Compound  Space group  Case  Theory  Result  experiment
PdSr3Na  #107  -  PET-MAD-S 1.6 (machine-learned potential)  elastic constant C44 4.59 GPa; Poisson's ratio (Hill average) 0.285; longitudinal speed of sound in a polycrystal 2.758 km/s; transverse speed of sound in a polycrystal 1.512 km/s; elastic Debye temperature 143.3 K  -
VGeO4  #47  -  DFT (r2SCAN)  volume 9.6 Å³ per atom  -
ZrP2O6H2  #164  ε_biax = -1.6% in the (0001) plane  HSE06+D3  volume 12.8 Å³ per atom  unstrained ZrP2O6H2 (P-3m1): volume = 12.89 Å³/atom (diffraction)
VMn3Ag3S8  #166  -  DFT-PBEsol  volume 17.0 Å³ per atom  -